{"formula": "MnAl₂", "sg": "P4/mmm", "xc": "r2SCAN meta-GGA", "remark": "doubtful", "Voigt–Reuss–Hill shear modulus [GPa]": 71.38, "Young's modulus E in the Hill approximation [GPa]": 169.4, "c11 [GPa]": 220.7, "c12 [GPa]": -11.40, "c13 [GPa]": 28.55, "c33 [GPa]": 298.3}
{"formula": "tau-MnAl", "sg": "P4/mmm", "xc": "HSE06 hybrid DFT", "remark": "doubtful", "Voigt–Reuss–Hill shear modulus [GPa]": 64.68, "Young's modulus E in the Hill approximation [GPa]": 148.8, "c11 [GPa]": 169.6, "c12 [GPa]": 6.04, "c13 [GPa]": 49.81, "c33 [GPa]": 93.44}
{"formula": "CsCdP₃O₆", "sg": "R3", "xc": "MACE-MPA-0 (machine-learned potential)", "Voigt–Reuss–Hill shear modulus [GPa]": 11.61, "Young's modulus E in the Hill approximation [GPa]": 31.02, "c11 [GPa]": 34.89, "c12 [GPa]": 24.25, "c13 [GPa]": 20.58, "c33 [GPa]": 108.0}
{"formula": "Al₂Ge₂O₇", "sg": "C2/m", "case": "under 9 GPa pressure", "xc": "MACE-MPA-0+D3(BJ) (machine-learned potential)", "Voigt–Reuss–Hill shear modulus [GPa]": 83.75, "Young's modulus E in the Hill approximation [GPa]": 221.2, "ν_VRH": 0.321, "longitudinal sound velocity vl (polycrystalline) [km/s]": 8.355, "transverse sound velocity vt of the polycrystalline aggregate [km/s]": 4.294, "Debye temperature ΘD from the average sound velocity [K]": 657.1}
{"formula": "NiAs-type MgSe", "xc": "PET-OMat-S (machine-learned potential)", "Voigt–Reuss–Hill shear modulus [GPa]": 31.03, "Young's modulus E in the Hill approximation [GPa]": 79.50, "c11 [GPa]": 105.7, "c12 [GPa]": 43.36, "c13 [GPa]": 29.42, "c33 [GPa]": 129.0}
{"formula": "MnPt₄Pd₃", "sg": "I4/mmm", "xc": "MACE-MPA-0 (machine-learned potential)", "Voigt–Reuss–Hill shear modulus [GPa]": 68.83, "Young's modulus E in the Hill approximation [GPa]": 185.4, "c11 [GPa]": 258.2, "c12 [GPa]": 185.7, "c13 [GPa]": 166.5, "c33 [GPa]": 264.6}
{"formula": "Sc4GaN5", "sg": "I4/m", "xc": "MACE-MPA-0 (machine-learned potential)", "Voigt–Reuss–Hill shear modulus [GPa]": 131.7, "Young's modulus E in the Hill approximation [GPa]": 322.6, "c11 [GPa]": 355.7, "c12 [GPa]": 118.9, "c13 [GPa]": 114.3, "c33 [GPa]": 353.6}
{"formula": "CaSiF₆", "sg": "R-3", "xc": "PET-MAD-S 1.6 (machine-learned potential)", "Voigt–Reuss–Hill shear modulus [GPa]": 19.74, "Young's modulus E in the Hill approximation [GPa]": 39.90, "c11 [GPa]": 38.11, "c12 [GPa]": -16.17, "c13 [GPa]": 12.80, "c33 [GPa]": 51.47}
{"formula": "HfFeIr₂", "sg": "P4/mmm", "xc": "MACE-MPA-0 (machine-learned potential)", "Voigt–Reuss–Hill shear modulus [GPa]": 95.76, "Young's modulus E in the Hill approximation [GPa]": 249.6, "c11 [GPa]": 299.3, "c12 [GPa]": 147.6, "c13 [GPa]": 182.3, "c33 [GPa]": 282.2}
{"formula": "GaAl₄N₅", "sg": "Imm2", "case": "in the unit cell of InAl₄N₅", "xc": "DFT (PBEsol)", "Voigt–Reuss–Hill shear modulus [GPa]": 112.5, "Young's modulus E in the Hill approximation [GPa]": 271.4, "ν_VRH": 0.206, "longitudinal sound velocity vl (polycrystalline) [km/s]": 9.152, "transverse sound velocity vt of the polycrystalline aggregate [km/s]": 5.568}
{"formula": "TaCoNi", "sg": "Cmcm", "xc": "MACE-MPA-0 (machine-learned potential)", "Voigt–Reuss–Hill shear modulus [GPa]": 88.92, "Young's modulus E in the Hill approximation [GPa]": 238.3, "ν_VRH": 0.340, "longitudinal sound velocity vl (polycrystalline) [km/s]": 5.394, "transverse sound velocity vt of the polycrystalline aggregate [km/s]": 2.657, "Debye temperature ΘD from the average sound velocity [K]": 376.6}
{"formula": "PbGe2Si5", "sg": "Pmm2", "xc": "DFT (PBEsol)", "Voigt–Reuss–Hill shear modulus [GPa]": 44.92, "Young's modulus E in the Hill approximation [GPa]": 111.9, "ν_VRH": 0.246, "longitudinal sound velocity vl (polycrystalline) [km/s]": 5.436, "transverse sound velocity vt of the polycrystalline aggregate [km/s]": 3.156, "Debye temperature ΘD from the average sound velocity [K]": 368.3}
{"formula": "In₅AlP₄Sb₂", "sg": "P3m1", "xc": "SevenNet-l3i5 (machine-learned potential)", "Voigt–Reuss–Hill shear modulus [GPa]": 21.70, "Young's modulus E in the Hill approximation [GPa]": 56.88, "c11 [GPa]": 80.47, "c12 [GPa]": 33.89, "c13 [GPa]": 30.86, "c33 [GPa]": 100.3}
{"formula": "Hf₂Ni₄ZnGa", "sg": "P-3m1", "xc": "PET-OMat-S (machine-learned potential)", "Voigt–Reuss–Hill shear modulus [GPa]": 61.92, "Young's modulus E in the Hill approximation [GPa]": 164.3, "c11 [GPa]": 247.0, "c12 [GPa]": 126.7, "c13 [GPa]": 105.5, "c33 [GPa]": 254.4}
{"formula": "Sr₂Cr₂O₅", "sg": "Pmmm", "xc": "PET-OMat-S (machine-learned potential)", "Voigt–Reuss–Hill shear modulus [GPa]": 68.43, "Young's modulus E in the Hill approximation [GPa]": 172.3, "ν_VRH": 0.259, "longitudinal sound velocity vl (polycrystalline) [km/s]": 6.531, "transverse sound velocity vt of the polycrystalline aggregate [km/s]": 3.725, "Debye temperature ΘD from the average sound velocity [K]": 518.4}
{"formula": "AlAsO₄", "sg": "Cmcm", "xc": "SevenNet-l3i5 (machine-learned potential)", "Voigt–Reuss–Hill shear modulus [GPa]": 66.77, "Young's modulus E in the Hill approximation [GPa]": 162.5, "ν_VRH": 0.217, "longitudinal sound velocity vl (polycrystalline) [km/s]": 6.630, "transverse sound velocity vt of the polycrystalline aggregate [km/s]": 3.986, "Debye temperature ΘD from the average sound velocity [K]": 591.5}
{"formula": "hexagonal CdS", "xc": "DFT (PBEsol)", "Voigt–Reuss–Hill shear modulus [GPa]": 17.49, "Young's modulus E in the Hill approximation [GPa]": 47.98, "c11 [GPa]": 86.93, "c12 [GPa]": 53.30, "c13 [GPa]": 45.84, "experiment": "shear modulus 15 GPa (hexagonal, polycrystal, 293 K), Young's modulus 42 GPa (hexagonal, polycrystal, 293 K), C11 90.7 GPa, C12 50.4 GPa (wurtzite), C13 51 GPa"}
{"formula": "MgGeTl₂In₂O₈", "sg": "Cm", "xc": "SevenNet-0 (machine-learned potential)", "Voigt–Reuss–Hill shear modulus [GPa]": 22.93, "Young's modulus E in the Hill approximation [GPa]": 62.22, "ν_VRH": 0.357, "longitudinal sound velocity vl (polycrystalline) [km/s]": 3.874, "transverse sound velocity vt of the polycrystalline aggregate [km/s]": 1.828, "Debye temperature ΘD from the average sound velocity [K]": 248.8}
{"formula": "Ga₂Al₂NP₃", "sg": "P3m1", "xc": "SevenNet-0 (machine-learned potential)", "Voigt–Reuss–Hill shear modulus [GPa]": 29.63, "Young's modulus E in the Hill approximation [GPa]": 80.13, "c11 [GPa]": 121.5, "c12 [GPa]": 78.04, "c13 [GPa]": 66.56, "c33 [GPa]": 150.3}
{"formula": "Pt₂Ni₃Si₄", "sg": "P3m1", "xc": "PET-OMat-S (machine-learned potential)", "Voigt–Reuss–Hill shear modulus [GPa]": 19.72, "Young's modulus E in the Hill approximation [GPa]": 56.64, "c11 [GPa]": 168.7, "c12 [GPa]": 142.2, "c13 [GPa]": 131.8, "c33 [GPa]": 184.3}
{"formula": "Sc3InN2", "sg": "P63/mmc", "xc": "PET-OMat-S (machine-learned potential)", "Voigt–Reuss–Hill shear modulus [GPa]": 76.92, "Young's modulus E in the Hill approximation [GPa]": 186.5, "c11 [GPa]": 244.3, "c12 [GPa]": 71.58, "c13 [GPa]": 35.48, "c33 [GPa]": 207.4}
{"formula": "LiSmAu₂P₂", "sg": "P-3m1", "xc": "PET-OMat-S (machine-learned potential)", "Voigt–Reuss–Hill shear modulus [GPa]": 20.37, "Young's modulus E in the Hill approximation [GPa]": 55.27, "c11 [GPa]": 172.9, "c12 [GPa]": 69.21, "c13 [GPa]": 27.57, "c33 [GPa]": 66.85}
{"formula": "CuBiO₂", "sg": "P2₁/m", "xc": "r2SCAN+D3(BJ)", "Voigt–Reuss–Hill shear modulus [GPa]": 23.59, "Young's modulus E in the Hill approximation [GPa]": 62.22, "ν_VRH": 0.319, "longitudinal sound velocity vl (polycrystalline) [km/s]": 3.322, "transverse sound velocity vt of the polycrystalline aggregate [km/s]": 1.714}
{"formula": "Ca₄SSe₃", "sg": "Cmmm", "xc": "PET-OMAD-S (machine-learned potential)", "Voigt–Reuss–Hill shear modulus [GPa]": 34.33, "Young's modulus E in the Hill approximation [GPa]": 84.43, "ν_VRH": 0.230, "longitudinal sound velocity vl (polycrystalline) [km/s]": 5.186, "transverse sound velocity vt of the polycrystalline aggregate [km/s]": 3.071, "Debye temperature ΘD from the average sound velocity [K]": 348.8}